First-principles data

Crystal  Symmetry  System  Theory  Remark  Result  experiment
γ-germanium nitride  -  at 6 GPa  DFT (PBE)  -  effective mass of electrons 0.38 m_0  -
w-boron nitride  -  +3% biaxial strain in the (0001) plane  DFT (LDA)  without LO-TO splitting  top zone-centre optical mode 1099 cm-1  unstrained BN (hexagonal, P63/mmc): highest zone-centre phonon = 1370 cm⁻¹ (Lorentz oscillator parameters from literature infrared data)
Sb2S3  -  sheet, -0.8% uniaxial strain along a shortest lattice vector  BLYP  -  ionisation energy 5.69 eV  -
PbSnSSe  Pmm2  -  DFT (r2SCAN)  doubtful: it includes the strain energy of another functional's geometry  formation enthalpy -0.53 eV per atom  -
Sb2Se2Te  -  2D sheet, +3% biaxial strain in its plane  HSE06@PBE  -  calculated minimum direct band gap 1.398 eV  -
EuB2Se4  R-3  -  PBE+U  -  a-axis lattice constant 9.201 Å; lattice parameter c 22.99 Å  -
Ce2MnN2Cl2  I4/mmm, tetragonal  -  DFT (PBEsol)  -  near-Fermi-level density of states (DOS, window half-width ≈ 0.2 eV) 1.469 states/eV per atom; near-E_F spin polarization 59.26 %; highest spin moment of any atom 0.492 μ_B  -
HfTiVN3  P-3m1, trigonal  -  PET-OMAD-S (machine-learned potential)  -  cell volume per atom 9.7 Å^3/atom  -
HfZr3O8  Amm2, orthorhombic  -1.5% biaxial strain in the (001) plane  PET-MAD-S 1.6 (machine-learned potential)  -  cell volume per atom 11.0 Å^3/atom  -
Ga2AlN3  Cm  -1.5% biaxial strain in the (100) plane  HSE06@PBE  -  calculated band gap E_g 3.76 eV  Ga2AlN3 (alloy, P63mc): band gap = 4.09 eV (film, photoluminescence peak)
PbSrHfNbO6  F-43m, cubic  -  MACE-MPA-0 (machine-learned potential)  -  formation enthalpy -2.79 eV per atom  -
HfVRe  Imma, orthorhombic  -  DFT (PBEsol)  -  formation enthalpy -0.40 eV per atom  -
CuPt-ordered GaAlAs2  R3m, rhombohedral  -  MACE-MPA-0 (machine-learned potential)  without LO-TO splitting  top zone-centre optical mode 330 cm-1  -
BaPdO2  P4/mmm, tetragonal  -  DFT (PBEsol)  -  density 7.314 g/cm3; average nearest-neighbor distance ⟨d_NN⟩ 2.226 Å; a-axis lattice constant 4.088 Å; avg. NN distance at the Ba site (4 neighbors) 2.772 Å  -
MnCoNi6  P4/mmm, tetragonal  -  DFT (LDA)  -  calculated band gap E_g 0.00 eV  -
CsCl-type rhodium aluminide  -  -  AM05  -  near-Fermi-level density of states (DOS, window half-width ≈ 0.2 eV) 0.262 states/eV per atom; mean carrier speed at the Fermi energy 5.787 10⁵ m/s  -
W2SeTe3  P-3m1, trigonal  -  HSE06@PBE  -  calculated band gap E_g 0.97 eV  -
In6NBr3  Fm-3m, cubic  -  DFT (PBEsol)  -  formation enthalpy 0.10 eV per atom  -
CoFe  Cmmm, orthorhombic  -  EAM (force field)  -  cell volume per atom 11.4 Å^3/atom  CoFe (Pm-3m): volume = 11.66 Å³/atom (diffraction)
Ta3W2C5  R-3m, rhombohedral  +3% biaxial strain in the (0001) plane, other dimensions held  DFT (r2SCAN)  -  calculated band gap E_g 0.00 eV  -
titanium nitride (TiN)  Fm-3m, cubic  on the lattice of ScN  DFT (PBE)  -  elastic tensor component C44 129.6 GPa; highest spin moment of any atom 0.000 μ_B; isotropic Poisson ratio (VRH) 0.159; longitudinal wave velocity of the polycrystalline aggregate 7.439 km s⁻¹; shear sound speed (polycrystalline) 4.736 km s⁻¹; Debye temperature derived from elastic moduli 686.1 K  unstrained TiN (cubic, Fm-3m): Poisson's ratio = 0.19; unstrained TiN (rock-salt (B1), Fm-3m): Debye temperature = 636 K
t-hafnium oxide  -  -  DFT (r2SCAN)  doubtful: it includes the strain energy of another functional's geometry  total energy with respect to the P21/c structure 48.95 meV atom⁻¹  -
HFeS2  Cmcm, orthorhombic  -  PET-OMat-S (machine-learned potential)  -  cell volume per atom 14.0 Å^3/atom  -
NaLiTa2O6  R3, rhombohedral  -  MACE-MPA-0 (machine-learned potential)  -  elastic tensor component C44 65.38 GPa; isotropic Poisson ratio (VRH) 0.222; longitudinal wave velocity of the polycrystalline aggregate 5.347 km s⁻¹; shear sound speed (polycrystalline) 3.197 km s⁻¹; Debye temperature derived from elastic moduli 463.8 K  -